Calculated properties

1. monoclinic Nb3MoSi4 (space group Pm, #6): MACE-MPA-0 (machine-learned potential) average volume per atom 15.1 Å³ per atom
2. tetragonal LaPbAlNbO6 (space group I-4m2, #119): DFT (r2SCAN) average volume per atom 12.1 Å³ per atom
3. tetragonal TaNb (space group P4/nmm, #129), P4/nmm order with 50% unlike pairs: PET-OMat-S (machine-learned potential) average volume per atom 18.3 Å³ per atom
4. SiO2 (space group Pna21), +3.6% uniaxial strain along [010]: Vashishta (force field) average volume per atom 14.4 Å³ per atom [experiment: unstrained SiO2 (P3121): volume = 12.62 Å³/atom (diffraction)]
5. β-strontium disilicide (space group I41/amd, #141), -0.75% biaxial strain in the (001) plane: DFT (PBEsol) average volume per atom 21.9 Å³ per atom [experiment: unstrained SrSi2 (I41/amd): volume = 22.63 Å³/atom (diffraction)]
6. rhombohedral Mn2RuNbO6 (space group R3, #146): MACE-MPA-0 (machine-learned potential) (remark: not the ground state) average volume per atom 11.7 Å³ per atom
7. Ga8P7As (space group F-43m): GFN1-xTB (tight binding) average volume per atom 22.7 Å³ per atom
8. rhombohedral Al4HfZrC5 (space group R3m, #160), +1.2% biaxial strain in the (0001) plane: PET-OMat-S (machine-learned potential) average volume per atom 12.2 Å³ per atom
9. ZrSi4C3Ge2 (space group P3m1): rVV10 average volume per atom 15.2 Å³ per atom
10. trigonal Sr3In3Si2TaO14 (space group P321, #150): DFT (PBEsol) average volume per atom 14.3 Å³ per atom
11. tetragonal AgBiO2 (space group P4mm, #99): MACE-MPA-0 (machine-learned potential) (remark: doubtful: it relaxed to a cell whose proportions differ from the given one's by over 8%) average volume per atom 18.1 Å³ per atom
12. cubic GaPb2BiO6 (space group Fm-3m, #225): SevenNet-l3i5 (machine-learned potential) average volume per atom 13.9 Å³ per atom
13. SrCa2V2O8 (space group R-3m): PBE+U average volume per atom 13.7 Å³ per atom
14. 6H-carborundum, +1% biaxial strain in the (0001) plane: MACE-MPA-0 (machine-learned potential) average volume per atom 10.8 Å³ per atom [experiment: unstrained SiC (6-layer polytype, P63mc): volume = 10.36 Å³/atom (diffraction)]
15. CoSi (space group P63/mmc): MACE-MPA-0 (machine-learned potential) average volume per atom 12.2 Å³ per atom
16. tetragonal Mg2Al5 (space group I4/mmm, #139), -1.2% uniaxial strain along [110]: MEAM (force field) average volume per atom 18.3 Å³ per atom
17. orthorhombic YBiAlN3 (space group Imm2, #44), at 4 GPa: DFT (PBEsol) average volume per atom 12.9 Å³ per atom
18. monoclinic HfTiGeSi3 (space group C2, #5): PET-MAD-S 1.6 (machine-learned potential) average volume per atom 15.5 Å³ per atom
19. InTaN2O (space group C2/m), at 12 GPa: PET-OMat-S (machine-learned potential) average volume per atom 11.8 Å³ per atom
20. tetragonal InLi3H8N4 (space group I-4, #82): DFT (PBEsol) average volume per atom 10.1 Å³ per atom
21. monoclinic CdSnO2 (space group P21/m, #11), at 4 GPa: DFT (PBE) average volume per atom 16.7 Å³ per atom
22. trigonal Cu2Sb2Se5 (space group P-3m1, #164): PBE+D3(BJ) average volume per atom 21.3 Å³ per atom
23. Hf3Zr2N5 (space group C2/m), -2.4% uniaxial strain along [001]: DFT (PBE) average volume per atom 11.7 Å³ per atom
24. rhombohedral Ga2Te3 (gallium sesquitelluride) (space group R-3m, #166): PBE+D3(BJ) average volume per atom 25.7 Å³ per atom
25. rutile vanadium(IV) oxide (space group P42/mnm, #136), -0.5% biaxial strain in the (001) plane: DFT (PBEsol) (remark: doubtful) average volume per atom 9.5 Å³ per atom [experiment: unstrained VO2 (P42/mnm): volume = 9.77 Å³/atom (diffraction)]
26. tetragonal CaPd2Ge2 (space group I4/mmm, #139), +3% biaxial strain in the (001) plane: DFT (PBEsol) average volume per atom 18.8 Å³ per atom
27. orthorhombic HfZrN (space group Cmmm, #65): DFT (PBE) average volume per atom 15.8 Å³ per atom
28. hexagonal CdZn (space group P-6m2, #187): PET-OMat-S (machine-learned potential) average volume per atom 19.3 Å³ per atom
29. tetragonal CdZn2S2Se (space group I-4m2, #119), +2% uniaxial strain along [100]: optB88-vdW average volume per atom 23.5 Å³ per atom
30. Li3NbS4 (space group P-43m): DFT (r2SCAN) average volume per atom 27.9 Å³ per atom
31. rhombohedral InAlPSb (space group R3m, #160), +3% biaxial strain in the (0001) plane: DFT (LDA) average volume per atom 27.6 Å³ per atom
32. Na2SiO3 (space group Cmc21), +1.2% biaxial strain in the (010) plane: PBEsol+D3 average volume per atom 12.8 Å³ per atom [experiment: unstrained Na2SiO3 (Cmc21): volume = 12.58 Å³/atom (diffraction)]